First-principles data

KSbO₂ (space group R-3m) was studied in SevenNet-0 (machine-learned potential), where its shear modulus (Hill average) equals 28.73 GPa, its Young's modulus (Hill average) equals 73.31 GPa, its elastic constant C11 equals 103.8 GPa, its elastic constant C12 equals 35.78 GPa, its elastic constant C13 equals 29.62 GPa and its elastic constant C33 equals 94.05 GPa. NbVGa₆ (space group C2/m) was studied in PET-MAD-S 1.6 (machine-learned potential), where its shear modulus (Hill average) equals 75.97 GPa and its Young's modulus (Hill average) equals 187.0 GPa. YAl₃Ga₂N₆ (space group P3m1) was studied in MACE-MPA-0 (machine-learned potential), where its shear modulus (Hill average) equals 120.4 GPa, its Young's modulus (Hill average) equals 302.9 GPa, its elastic constant C11 equals 393.7 GPa, its elastic constant C12 equals 123.3 GPa, its elastic constant C13 equals 95.74 GPa and its elastic constant C33 equals 463.9 GPa. Within DFT-PBE, PbSnS₂ (space group P4/mmm) (remark: doubtful) is found to have a shear modulus (Hill average) of 30.65 GPa, a Young's modulus (Hill average) of 77.23 GPa, an elastic constant C11 of 92.16 GPa, an elastic constant C12 of 51.95 GPa, an elastic constant C13 of 16.31 GPa and an elastic constant C33 of 129.5 GPa. In experiments on Si (Fd-3m), the shear modulus is 68.1 GPa (Voigt average of single-crystal constants), the Young's modulus is 179 GPa (single crystal, 298 K, whisker), the C11 is 167.4 GPa (diamond structure, elastic wave velocity), the C12 is 63.9 GPa (diamond cubic, single crystal, 300 K, picosecond acoustics phonon imaging) and the C44 is 79.51 GPa (300 K). Within rVV10, diamond cubic Si is found to have a shear modulus (Hill average) of 62.67 GPa, a Young's modulus (Hill average) of 151.6 GPa, an elastic constant C11 of 150.9 GPa, an elastic constant C12 of 55.03 GPa and an elastic constant C44 of 75.00 GPa. Within CHGNet 0.3.0 (machine-learned potential), Li2VNbO6 (space group R-3) (on the lattice of Li2TaNbO6) is found to have a shear modulus (Hill average) of 56.79 GPa, a Young's modulus (Hill average) of 126.9 GPa, an elastic constant C11 of 140.7 GPa, an elastic constant C12 of 15.90 GPa, an elastic constant C13 of 26.25 GPa and an elastic constant C33 of 87.17 GPa. As measured, Ta (Im-3m) has a shear modulus of 70 GPa, a Young's modulus of 186.33 GPa (0.08 mm wire), a C11 of 267 GPa (bcc), a C12 of 161 GPa (bcc, single crystal, 298 K), a C44 of 82.55 GPa (cubic, single crystal, 298 K) and a Poisson's ratio of 0.342 (bcc). Ta (space group Im-3m) was studied in PET-MAD-S 1.6 (machine-learned potential), where its shear modulus (Hill average) equals 35.75 GPa, its Young's modulus (Hill average) equals 98.62 GPa, its elastic constant C11 equals 166.5 GPa, its elastic constant C12 equals 121.1 GPa, its elastic constant C44 equals 48.48 GPa and its Poisson's ratio (Hill average) equals 0.379. HfSiC₂ (space group R3m) was studied in DFT-r2SCAN (remark: doubtful: the cell is unstable against strain in DFT), where its shear modulus (Hill average) equals 37.67 GPa, its Young's modulus (Hill average) equals 105.3 GPa, its elastic constant C11 equals 302.2 GPa, its elastic constant C12 equals 91.88 GPa, its elastic constant C13 equals 97.24 GPa and its elastic constant C33 equals 384.9 GPa. NaCl-type BaS was studied in DFT-PBE, where its shear modulus (Hill average) equals 24.85 GPa, its Young's modulus (Hill average) equals 62.13 GPa, its elastic constant C11 equals 90.93 GPa, its elastic constant C12 equals 16.72 GPa and its elastic constant C44 equals 18.90 GPa. Within PET-OMat-S (machine-learned potential), Ir4GeSi (space group R-3m) is found to have a shear modulus (Hill average) of 34.70 GPa, a Young's modulus (Hill average) of 99.15 GPa, a Poisson's ratio (Hill average) of 0.429, a longitudinal speed of sound in a polycrystal of 4.256 km/s, a transverse speed of sound in a polycrystal of 1.502 km/s and an elastic Debye temperature of 203.2 K. When BN (cubic, F-43m) is measured, the shear modulus is 405 GPa (polycrystal, 298 K). When BN (hexagonal, P63/mmc) is measured, the Young's modulus is 35 GPa (ceramic, hot-pressed, perpendicular to pressing direction). Within vdW-DF-C09, w-BN is found to have a shear modulus (Hill average) of 383.1 GPa, a Young's modulus (Hill average) of 860.9 GPa and an energy relative to the P-6m2 structure of -105.1 meV/atom. Within DFT-PBE, YScInN₃ (space group Imm2) is found to have a shear modulus (Hill average) of 95.03 GPa, a Young's modulus (Hill average) of 239.6 GPa, a Poisson's ratio (Hill average) of 0.261, a longitudinal speed of sound in a polycrystal of 6.920 km/s and a transverse speed of sound in a polycrystal of 3.938 km/s. Within DFT (LDA), PbSi₇ (space group I-42m) is found to have a shear modulus (Hill average) of 50.86 GPa, a Young's modulus (Hill average) of 126.2 GPa, an elastic constant C11 of 131.8 GPa, an elastic constant C12 of 55.72 GPa, an elastic constant C13 of 56.25 GPa and an elastic constant C33 of 131.1 GPa. HgMn₅Se₂Te₄ (space group P3m1) was studied in PET-OMat-S (machine-learned potential), where its shear modulus (Hill average) equals 10.55 GPa, its Young's modulus (Hill average) equals 28.77 GPa, its elastic constant C11 equals 48.85 GPa, its elastic constant C12 equals 28.62 GPa, its elastic constant C13 equals 26.64 GPa and its elastic constant C33 equals 53.11 GPa. AlVC2 (space group P3m1) was studied in PET-OMat-S (machine-learned potential), where its shear modulus (Hill average) equals 52.76 GPa, its Young's modulus (Hill average) equals 143.4 GPa, its elastic constant C11 equals 273.1 GPa, its elastic constant C12 equals 209.5 GPa, its elastic constant C13 equals 78.92 GPa and its elastic constant C33 equals 274.3 GPa. Measurements on unstrained HfC (B1 NaCl, Fm-3m) find a C12 of 114 GPa (298 K) and a C44 of 180 GPa (298 K). Measurements on unstrained HfC (Fm-3m) find a shear modulus of 179 GPa (ceramic, 298 K, self-bonded sintered compact), a Young's modulus of 400 GPa (293 K) and a C11 of 500 GPa. HfC (space group Fm-3m) (at the lattice parameters of TaC) was studied in PET-MAD-S 1.6 (machine-learned potential), where its shear modulus (Hill average) equals 228.8 GPa, its Young's modulus (Hill average) equals 559.0 GPa, its elastic constant C11 equals 764.4 GPa, its elastic constant C12 equals 119.8 GPa and its elastic constant C44 equals 181.4 GPa.